DFT results

magnesium metasilicate (R32, no. 155) / rigid-ion Morse (force field) / elastic stiffness c44 46.14 GPa / Poisson's ratio (Voigt–Reuss–Hill average) 0.343 / longitudinal sound velocity v_l (polycrystalline) 9.271 km/s / polycrystalline transverse sound velocity 4.530 km/s / θ_D from elastic constants 725.6 K; vs experiment: MgSiO3 (Pnma): transverse speed of sound = 6.56 km/s (isotropic average of Brillouin elastic constants); MgSiO3 (bridgmanite, Pnma): longitudinal speed of sound = 10.94 km/s; MgSiO3 (enstatite, Pbca): Poisson's ratio = 0.22; MgSiO3 (phase not stated): Debye temperature = 710 K
YTaO4 (P-4m2) / LDA / hole effective mass (harmonic mean over directions) 1.329 m_0
BiCs2F6Tl (Fm-3m, no. 225) / PBEsol / hole effective mass (harmonic mean over directions) 0.369 m_0
Zn7Mg (P-6m2) / PET-OMat-S (machine-learned potential) / wavenumber of the lowest-lying optical phonon at the Brillouin zone centre (negative if imaginary) 82.58 cm⁻¹
Al2CoNi (Pmn2_1, no. 31) / PBEsol / formation enthalpy -0.3 eV per atom
CoHo4Mg (F-43m, no. 216) / PBE / atomic volume 25 Å3/atom
As4K2Ni3Si (C222, no. 21) / PBE / formation enthalpy -0.3 eV per atom
ordered WGe0.5Si1.5 (Amm2, no. 38), +3% biaxial strain in the (100) plane / PBE / density of electronic states g(E) within roughly 0.2 eV on either side of the Fermi level 0.179 states/eV per atom / energy difference ΔE with respect to the unstrained lattice 37.55 meV/atom / ⟨σ_∥⟩ (tension positive) 13.04 GPa
HfPtS4, 2D sheet, +0.5% biaxial strain in its plane / PBEsol / E_vac − E_CBM 5.2 eV
C (R-3m), +0.5% uniaxial strain along [11-20] / LDA / wavenumber of the lowest-lying optical phonon at the Brillouin zone centre (negative if imaginary) 21.05 cm⁻¹
MoNi2 (I4/mmm) / PBE / density of electronic states g(E) within roughly 0.2 eV on either side of the Fermi level 0.791 states/eV per atom / mean Fermi velocity ⟨v_F⟩ 1.812 10⁵ m/s
cubic potassium hexachlorotellurate (Fm-3m, no. 225) / PBEsol / hole effective mass (harmonic mean over directions) 1.742 m_0